At the r2SCAN level, ordered PbSnSe0.5Te1.5 (C2/m, No. 12) shows a lattice constant a of 14.93 Å, a lattice constant b of 4.504 Å, a lattice constant c of 7.785 Å, a density of 7.175 g/cm³, a mean distance to the nearest neighbour of 3.122 Å and a β of the conventional cell of 100.0 °.
According to MACE-MPA-0 (machine-learned potential), Ru3Ti2Y (P4/mmm, No. 123) has a formation energy of -0.56 eV per atom.
At the r²SCAN+D3(BJ) level, a Mg atom occupying an In lattice site (MgIn) in ordered AuIn0.5Al1.5 (P-4m2, No. 115) (1 in 4) (remark: doubtful: it includes the strain energy of another functional's geometry) shows a substitution energy of -0.49 eV.
According to SevenNet-0 (machine-learned potential), Pd12Rh2Co (C2/m, No. 12) has a transverse speed of sound in a polycrystal of 2.062 km/s and an elastic Debye temperature of 280.4 K.
According to LDA, GaScMg (Pnma, No. 62) has a density of states within about 0.4 eV of the Fermi level of 0.623 states/eV per atom.
According to r2SCAN, a neutral S vacancy (VS) in Nb4B2SnS (P-6m2, No. 187) (32-atom cell) has a density of states within about 0.4 eV of the Fermi level of 0.438 states/eV per atom.
At the PBEsol level, a neutral Nb vacancy in NbV2 (Fd-3m) (24-atom cell) (remark: doubtful: the average over energy may be far from the value at the Fermi level itself, and can even change the other way) shows a density of states within about 0.4 eV of the Fermi level of 1.331 states/eV per atom.
According to r²SCAN+D4, RbCsAs3 (Fmmm, No. 69) (remark: doubtful) has an electron effective mass of 0.61 electron masses.
At the PBE0 level, Fr2KFeF6 (Fm-3m) shows a computed widest gap near the Fermi level of 5.962 eV, a computed gap between filled and empty levels of 5.962 eV and a largest spin moment on one atom of 4.347 μB.
According to HSE06, Mg4Zn3CdS8 (P1) has a density of 3.131 g/cm³, a mean distance to the nearest neighbour of 2.389 Å, a lattice constant a of 7.560 Å, a lattice constant b of 7.569 Å, a lattice constant c of 7.923 Å and a mean distance from Cd to its 4 nearest neighbours of 2.525 Å.
According to HSE06, Nb substituting for Ta in Ta2Mo9 (P-1) (1 in 6) has a density of states within about 0.4 eV of the Fermi level of 0.389 states/eV per atom.
According to PET-OMat-S (machine-learned potential), Cu3Sn (P63/mmc) has a volume of 14.5 Å³ per atom. In experiments on Cu3Sn (Cmcm), the volume is 14.28 Å³/atom (293 K, diffraction).
At the HSE12s level, the (11-20) surface of InSbO3 (R3m) (11.9 Å film) (remark: doubtful: the cells may differ in a second way, such as a distortion that only some of them made, so their differences needn't come from the stated change) shows an electron affinity of 3.48 eV.
According to r2SCAN, GaFeGe (Fddd, No. 70) has a density of states within about 0.4 eV of the Fermi level of 0.422 states/eV per atom, a spin polarisation near the Fermi level of -14.18 % and a largest spin moment on one atom of 1.802 μB.
According to PET-OMAD-S (machine-learned potential), CuMgBa (P-62m, No. 189) has a formation energy of 0.02 eV per atom.
According to LDA, Y2CdMgAs2O2 (P-4m2) has an electron effective mass of 1.17 electron masses.